Compound, experimental value, Functional, Result
antiperovskite Fe₃NiN, saturation moment per atom 1.43 μB (powder), GGA-PBEsol, net magnetic moment 1.53 μB per atom
Janus SnSSe, -, HSE06 hybrid DFT, computed smallest direct gap 2.073 eV